How well do first-principles methods describe C6H5NS4 (P21/c)?

Volume
- calculated, r2SCAN+rVV10: 13.25 Å³/atom
- measured: 14.33 Å³/atom (295 K, diffraction)